Crystal; Space group; Theory; PBE0 band gap [eV]; experimental value
olivine-type Mg2SnS4; -; PBE0; 3.94; band gap 2.05 eV (orthorhombic, approximate)
LuGaO3; P63cm; PBE0; 5.34; -
3R β-copper(I) thiocyanate; -; PBE0; 4.15; optical gap 3.6 eV (β, p-type, absorption edge at 345 nm, diffuse reflectance)
K5Br4Cl; I4/m; PBE0; 6.51; -
perovskite cadmium hafnate; -; PBE0; 4.77; -
potassium silver carbonate (KAgCO3); Ibca; PBE0; 4.55; -
Ba4SrHf5O15; R-3m; PBE0; 5.96; -
MgNb2O6; Pbcn; PBE0; 5.96; optical gap 4.2 eV (single crystal, 15 K, optical absorption edge)
Ba2Hf7O16; R-3; PBE0; 6.46; -
LaMoO4; C2/c; PBE0; 2.20; -
Ca2Ti3O8; C2/m; PBE0; 5.17; -
K2BaBr6; P-1; PBE0; 3.74; -
Ag16Be8SnSi7Te32; I-4; PBE0; 2.15; -
CsYI4; C2/c; PBE0; 4.68; -